r2SCAN+rVV10 predicts that Tl2BaSnTe4 (space group P-421c) has a magnetic moment per atom of 0.00 μ_B/atom.
r2SCAN+rVV10 gives Rb2PbGe (space group C2) a bulk modulus B_0 of 13 GPa.
r2SCAN+rVV10 predicts that HgW2Te4 (space group R-3m) has a volume of 26.4 A^3/atom.
Experimentally, Sr3SiO (Pnma) has an optical gap of 0.84 eV (from a Tauc plot for a direct gap, at room temperature, by diffuse reflectance, on a pressed powder). DFT-HSE06 gives orthorhombic inverse perovskite Sr3SiO a calculated band gap of 0.76 eV.
DFT-r2SCAN predicts that NiW2S4F2 (space group P-3m1) has a highest magnetic moment on any atom of 1.72 μB, a saturation magnetization of 0.00 T and an energy of the lowest non-ferromagnetic order relative to the ferromagnetic state of -2 meV per magnetic atom.
HSE06, without spin-orbit coupling gives V2O5 (space group C2/m) (wavelength: 248, thickness: 2000, diameter: 80, bias: 5, gap: HSE06, bands: semilocal) a calculated photodiode band gap of 3.14 eV.
r2SCAN+U gives the (010) surface of PtTiO4 (space group Cmmm) a γ_surf of 1.28 J/m^2.
derived from HSE06, and from the Bethe-Salpeter equation (on r2SCAN's bands, from G0W0's gap), with any spin-orbit correction predicts that Rb2ErGaF6 (space group Fm-3m) (gap: G0W0) has a first bright exciton energy with spin-orbit correction of 5.81 eV.
r2SCAN's bands fitted to HSE06's (with spin-orbit coupling) predicts that AuInSiTe4 (space group C2) has an E_g of the adopted band structure in HSE06 with spin-orbit interaction of 1.13 eV.
DFT-HSE06 gives Hf3Co2Cu2Bi4 (space group P-4m2) a calculated band gap of 0.15 eV.
G₀W₀@r2SCAN gives NiMn(BO3)2 (space group R-3) (start: r²SCAN) a fundamental gap from single-shot GW on top of r²SCAN of 2.92 eV, a spin-conserving E_g^dir (G0W0/r²SCAN) of 3.02 eV, a spin splitting of the conduction band edge (r2SCAN+G0W0) of 0.22 eV and a valence band edge spin splitting (G0W0 on r2SCAN) of 0.37 eV.
phonons alone in PBEsol, at 300 K gives Ti2SiN (space group P63/mmc) an electron MFP at 300 K of 11.5 nm.
In experiments on Y2O3 (Ia-3), the formation enthalpy is -1906.7 kJ/mol. DFT-r2SCAN gives Gd2S3-type Y2O3 a heat of formation of -3.77 eV per atom.
Boltzmann equation in the hybrid HSE06 gives SrCoN (space group P4/mmm) (temperature: 300) (remark: without scattering by spins) a direction-averaged lattice thermal conductivity κ_lat at 300 K from the HSE06 phonon BTE of 31.52 W/mK, a lattice thermal conductivity along the least conductive direction at 300 K (BTE, HSE06) of 11.35 W/mK and a highest-to-lowest directional ratio of lattice thermal conductivity κ_l at 300 K obtained by solving the BTE with HSE06 of 6.33.
DFT-r2SCAN gives Ca3La2C10 (space group Immm) a bulk modulus B_0 of 74 GPa.
Experiment gives ZrO2 (monoclinic, P21/c) a mean surface energy of 1.9 J/m² (surface enthalpy, derived from calorimetric data). DFT-r2SCAN gives a (211)-oriented antipolar orthorhombic ZrO2 surface a γ_surf of 1.21 J/m^2.
phonons alone in r2SCAN, at 300 K predicts that NbGaSi (space group Cmcm) (spin-orbit: if heavy) has a phonon-limited electrical resistivity at 300 K of 17.07 μΩ·cm and an electron MFP at 300 K (r²SCAN, incl. SOC correction if any) of 15.2 nm.
r2SCAN+rVV10 predicts that InGaSe3 (space group Cc) has a calculated lowest direct bandgap of 1.30 eV.
DFT-r2SCAN predicts that Cu2MgTiO4 (space group P2/m) has a density of 4.84 g cm⁻³, a signed distance to the hull of all other phases (positive above) of 27 meV per atom and a cohesive energy E_c of 5.38 eV per atom.
DFT-r2SCAN predicts that sulvanite (Cu3VS4) has a magnetic moment per atom of 0.00 μ_B/atom.
r2SCAN, harmonic gives Au (space group P-3c1) a lowest optical phonon frequency ω_opt(Γ) in r2SCAN (< 0 if imaginary) of 9 cm^-1, a r2SCAN wavenumber of the highest optical mode at Γ excluding the non-analytical term of 141 cm^-1, a r2SCAN frequency of the softest cell-doubling mode (imaginary shown as negative) of 5 cm^-1, a frequency of the leading phonon instability in r²SCAN (negative, 0 if no mode is unstable) of 0 cm^-1, a maximum phonon wavenumber at the r2SCAN level of 147 cm^-1 and an average phonon frequency ⟨ω⟩ calculated with r2SCAN of 83 cm^-1.
DFT-r2SCAN gives LiAg2Sb (space group Cmcm) a current spin polarization (I_maj − I_min)/(I_maj + I_min) of 0.00 %, a ħω_p (minimum over directions) of 3.50 eV, a largest principal value of the plasma frequency tensor of 4.63 eV, a resistivity scaling figure of merit ρ_0 × λ of 22.6 10⁻¹⁶ Ω m², a resistivity–mean free path product along the most favorable axis of 18.6 10⁻¹⁶ Ω m² and a ρλ figure of merit along the least favorable axis of 30.1 10⁻¹⁶ Ω m².
r2SCAN+rVV10 predicts that Ag4Sn (space group P21/m) has a volume of 18.1 A^3/atom.
DFT-r2SCAN predicts that BiSnTe (space group Imm2) has a density of 7.45 g cm⁻³, a signed distance to the hull of all other phases (positive above) of 59 meV per atom, a cohesive energy E_c of 2.72 eV per atom and a DOS at E_F of 0.02 per eV per atom.
DFT-r2SCAN gives InSn (space group I41md) an average interband ε_2 from 800 to 2500 nm of 97.0, a spectrally averaged (700–1350 nm) volume-normalised absorption of a small nanosphere in water of 1.3 μm² per μm³ and a spectrally averaged (400–700 nm) volume-normalised absorption of a small nanosphere in water of 4.3 μm² per μm³.
r2SCAN+rVV10 gives HgS (space group C2/c) (temperature: 300) a c-axis lattice thermal conductivity at 300 K from the Boltzmann transport equation with r2SCAN of 2.71 W/mK.
DFT-r2SCAN predicts that a (20-23)-oriented V2MoN3 surface (space group P-6m2) has a γ_surf of 2.71 J/m^2.
Boltzmann equation in the hybrid HSE06 predicts that LiGa3SnP4 (space group R3m) (temperature: 300) has a direction-averaged lattice thermal conductivity κ_lat at 300 K from the HSE06 phonon BTE of 13.71 W/mK, a lattice thermal conductivity along the least conductive direction at 300 K (BTE, HSE06) of 4.01 W/mK, a highest-to-lowest directional ratio of lattice thermal conductivity κ_l at 300 K obtained by solving the BTE with HSE06 of 4.62, an average phonon linewidth-to-frequency ratio at 300 K from the Boltzmann transport equation with HSE06 of 1.18 % and a HSE06 BTE fraction of phonon thermal conductivity arising from intermode tunneling at 300 K of 2.91 %.
Boltzmann equation in PET-MAD, on a structure that the potential relaxed and DFT didn't predicts that HgGe4O2N4 (space group P-6) (temperature: 300) has a mean LTC at 300 K (phonon Boltzmann equation, machine-learned force field) of 8.35 W/mK, a lattice thermal conductivity along the most conductive direction at 300 K from the Boltzmann transport equation with a machine-learned potential of 20.91 W/mK, a smallest principal value of the MLIP-based BTE lattice thermal conductivity tensor at 300 K of 2.07 W/mK, a max-to-min anisotropy ratio of the phonon thermal conductivity at 300 K from BTE calculations with a machine-learned force field of 10.10, an average lattice thermal conductivity without isotope scattering at 300 K from the Boltzmann transport equation with a machine-learned interatomic potential of 8.96 W/mK and an average phonon linewidth-to-frequency ratio at 300 K from the Boltzmann transport equation with a machine-learned interatomic potential of 7.62 %.
DFT-r2SCAN predicts that V2Mo (space group P-3m1) has a density of 7.82 g cm⁻³, a signed distance to the hull of all other phases (positive above) of 3 meV per atom, a cohesive energy E_c of 5.09 eV per atom and a DOS at E_F of 1.06 per eV per atom.
r2SCAN+rVV10 gives a (011)-oriented SnGeSeS surface (space group P21/m) a γ_surf of 0.38 J/m^2.
optB86b-vdW gives NbO2 (space group P21/c) a magnetic moment per atom of 0.00 μ_B/atom.